Calculated properties

## Bi2ZnTiO6 (bismuth zinc titanate) (P4mm)
HSE06+D3 results
calculated bandgap: 2.3 eV

## Lu3BBi (Pm-3m)
r²SCAN results
shear modulus μ: 57 GPa
Young's modulus: 135 GPa

## KFe4Se4 (Amm2), compare: mixture
GGA-PBEsol results
GGA-PBEsol atomic volume: 21.03 Å³ per atom
E_f (PBEsol): -0.403 eV per atom
PBEsol max. site moment: 1.52 Bohr magnetons

## CdCl2-type nickel iodide (R-3m), start: HSE06
G₀W₀@HSE06 results
G0W0 quasiparticle band gap with an HSE06 starting point: 3.16 eV
G0W0/HSE06 lowest spin-allowed direct bandgap: 3.32 eV
spin splitting of the conduction band edge (HSE06+G0W0): 0.00 eV
VBM exchange splitting ΔEex (G₀W₀/HSE06): 0.00 eV
lab value: optical gap 1.25 eV

## CsKI2Cl2 (I4mm)
r2SCAN+rVV10 results
net magnetic moment μ: 0.0 μ_B/atom

## Mg3PoS2 (Cmc21)
DD-RSH-CAM with spin-orbit coupling results
calculated bandgap: 3.1 eV

## Hf2ReRu3Si2 (Pn-3m)
GGA-PBE results
E_form: -0.6 eV per atom

## CsLaCdTe3 (Cmcm)
HSEsol results
calculated Eg (direct): 2.37 eV
D_calc: 5.42 g/cm^3
E_compound − E_competing phases: -17 meV/atom
lab value: density 5.404 g/cm³ (orthorhombic, calculated from X-ray cell)

## ScHfAu (F-43m)
GGA-PBE results
D_calc: 9.84 g/cm^3
E_compound − E_competing phases: 376 meV/atom
cohesive energy (E_coh): 4.70 eV per atom
electronic DOS g(EF): 1.12 per eV per atom

## Fe3Ti2Nb2O12 (C2/m)
GGA-PBE results
E_form: -2.2 eV per atom

## B8 barium oxide
r²SCAN results
average volume per atom: 21 Å³ per atom

## ZnCrVO5 (C2/c)
r2SCAN+U results
net magnetic moment μ: 0.0 μ_B/atom

## CaPtGa (Pnma)
GGA-PBE results
net magnetic moment μ: 0.0 μ_B/atom

## CsRbSn2I6 (Fm-3m)
r2SCAN+rVV10 results
D_calc: 4.35 g/cm^3
E_compound − E_competing phases: 47 meV/atom
cohesive energy (E_coh): 2.73 eV per atom

## Pb2Ti4O9F2 (C2/m)
HSE results
calculated bandgap: 3.7 eV
lab value: band gap 3.0 eV (powder, UV-visible diffuse reflectance)

## Zr3In (Pm-3m)
r²SCAN results
net magnetic moment μ: 0.0 μ_B/atom

## LiNp3Sb5 (P63/mcm)
r2SCAN+rVV10 results
average volume per atom: 25 Å³ per atom

## Na2FeO3 (P-1)
r2SCAN+U results
net magnetic moment μ: 0.0 μ_B/atom

## MnCo2PdN (P4/mmm), transition: Curie
PBE linear response results
Weiss constant θ from linear-response Jij: 380 K

## Li2V(PO4)F2 (P-1)
r2SCAN+U results
remark: the magnetic order is undecided
maximum local magnetic moment: 1.56 Bohr magnetons
μ0M: 0.24 T
E(lowest non-FM order) − E(FM): 0.0 meV per magnetic atom

## CaCo2SbO6 (R3)
r²SCAN results
calculated Eg (direct): 1.57 eV

## SrNi2O4Br (P21/m)
r²SCAN results
remark: the magnetic order is undecided
net magnetic moment μ: 0.1 μ_B/atom

## NaFe2O4 (P21/m)
r²SCAN results
remark: the magnetic order is undecided
maximum local magnetic moment: 3.68 Bohr magnetons
μ0M: 0.00 T
spin polarization ratio at the Fermi energy (absolute value): 0.0 %
E(lowest non-FM order) − E(FM): -91 meV per magnetic atom

## GeP2 (germanium diphosphide) (P-421m)
DFT-LDA results
average volume per atom: 19 Å³ per atom